Simulation summary

Calculations on the (100) face of layered perovskite KLaTiO<sub>4</sub> (3.8 Å thick film) with PBEsol yield an ionization potential of 5.4 eV.
With PBE, we obtain for a neutral Y-on-La antisite in Al2 La1 O6 Y1 [Imm2] (60-atom simulation cell, with respect to the elemental phases) a defect formation energy of 0.0 eV.
With r²SCAN, we obtain for Re2RuB2 [P4/mbm] a density of states within about 0.4 eV of the Fermi level of 0.546 states/eV per atom.
Calculations on the (100) face of Ag1 Li1 S1 [Cmcm] (4.5 Å thick film) with LDA yield a surface energy of 0.4 J/m².
Calculations on Pb at a substitutional site in rhombohedral Sb [R-3m] (1 of 32 replaced) with TPSS (remark: doubtful: it includes the strain energy of another functional's geometry) yield a substitution energy of 0.1 eV.
With HSE06, we obtain for CrVO4-type FeVO<sub>4</sub> (remark: not the ground state; doubtful: the step to a band edge, which was taken from another method's bands, may not hold here) a calculated band gap of 2.7 eV. When FeVO4 (phase I, P-1) is measured, the band gap is 2.1 eV.
With r²SCAN, we obtain for the (11-20) face of Al1 In1 O4 Zn1 [R3m] (4.9 Å thick film) a calculated smallest direct gap of 1.790 eV.
With LDA, we obtain for a 2D form of ordered W<sub>0.5</sub>Mo<sub>0.5</sub>O<sub>3</sub> [Amm2] (1-layer slab) (remark: doubtful) a work function of 8.3 eV.
With PBE, we obtain for the (10-10) face of w-BN (8.9 Å thick film) an electron affinity of 2.6 eV. Experiment gives BN (cubic, F-43m) an electron affinity of -0.3 eV.
With PBEsol, we obtain for ordered LiCl<sub>0.5</sub>Br<sub>0.5</sub> [P3m1] a lattice constant a of 4.008 Å and a lattice constant c of 6.403 Å.
Calculations on a neutral O vacancy (next to 2 Sc and 1 Ta) in wolframite-type ScTaO<sub>4</sub> [P2/c] (24-atom simulation cell, with respect to the elemental phases) with MACE-MPA-0 (machine-learned potential) yield a defect formation energy of 6.5 eV.
With r²SCAN, we obtain for the (111) surface of AuIn2 [Fm-3m] (7.5 Å film) a density of states within about 0.2 eV of the Fermi level of 0.422 states/eV per atom.
Calculations on a neutral Co-on-Al antisite (next to 6 Al, 4 Co and 4 Ir) in IrCoCuAl3 [P4mm] (24-atom cell) with LAK (remark: doubtful) yield a net spin moment of the cell of 6.153 μB.
With PBEsol, we obtain for Bi2 Nb3 Ti3 [R32] a lattice constant a of 7.502 Å, a lattice constant c of 9.029 Å, a density of 9.511 g/cm³, a mean distance to the nearest neighbour of 2.709 Å and a shortest distance between two atoms of 2.638 Å.
Calculations on the (001) face of O3 Si1 Zn1 [C2/m] (5.5 Å thick film) with WC yield an electron affinity of 4.4 eV.
Calculations on the (110) face of ordered W<sub>0.6</sub>Mo<sub>0.4</sub> [C2/m] (8.4 Å thick film) with PET-OMAD-S (machine-learned potential) yield a surface energy of 3.5 J/m².
With HSE06, we obtain for the (11-20) face of ordered SnS<sub>0.5</sub>Te<sub>0.5</sub> [R-3m] (8.5 Å thick film) a calculated smallest direct gap of 1.152 eV.
Calculations on Ag1 Al1 [R-3m] with PBE yield a density of states within about 0.2 eV of the Fermi level of 0.322 states/eV per atom and a mean Fermi velocity of 10.03 10⁵ m/s.
Calculations on the (010) face of Cr1 Ge2 Si2 W1 [Amm2] (9.1 Å thick film) with r²SCAN (remark: doubtful) yield a surface energy of 2.0 J/m².
With WC, we obtain for a (111)-oriented slab of Ag3 Ni1 (≈9-Å-thick layer) a work function of 4.7 eV.
With r²SCAN, we obtain for the (110) face of zinc-blende GaAs [F-43m] (22.0 Å thick film) an electron affinity of 4.0 eV. When it is measured, the electron affinity is 4.07 eV (single crystal, (110) face, photoelectric threshold minus gap).
With MACE-MPA-0 (machine-learned potential), we obtain for a neutral Se-on-Pd antisite in PdSeS [Pca21] (24-atom cell, from the pure elements) (remark: doubtful: it includes the strain energy of another functional's geometry) a defect formation energy of 1.8 eV.
With PBEsol, we obtain for ordered W<sub>0.5</sub>Mo<sub>0.5</sub>Ru<sub>3</sub> [P-6m2] a lattice constant a of 5.439 Å and a lattice constant c of 4.318 Å.
With PBE+D3(BJ), we obtain for CuTe2Cl [P21/c] a volume of 26 Å³ per atom. Measurements on it find a volume of 27.39 Å³/atom (diffraction).